Computed values

MS1 run on MnTe5 in P2/m finished: volume = 31.1 Å³ per atom
rVV10 run on SnCd₄Se₄Te in R3m (remark: doubtful: two programs disagree under rVV10) finished: volume = 25.8 Å³ per atom
HSE06 run on TiP-type zirconium monoarsenide in P6₃/mmc, P = 2.5 GPa finished: volume = 19.8 Å³ per atom [lab value: ZrAs (P63/mmc) at ambient pressure: volume = 20.16 Å³/atom (diffraction)]
PET-OMat-S+D3(BJ) (machine-learned potential) run on Mg7BeSe8 in P3m1 finished: volume = 24.5 Å³ per atom
PET-OMAD-S+D3(BJ) (machine-learned potential) run on CdCN2 in I-42d, +0.75% biaxial strain in the (100) plane finished: volume = 15.8 Å³ per atom [lab value: unstrained CdCN2 (R-3m): volume = 13.10 Å³/atom (diffraction)]
PBEsol+D3(BJ) run on InSbTe₂ in P4/mmm finished: volume = 28.5 Å³ per atom
PBEsol run on AgCu₂AsTe₄ in I4̄2m finished: volume = 27.2 Å³ per atom
HISS run on Mg₂ScSn in P4/mmm finished: volume = 21.6 Å³ per atom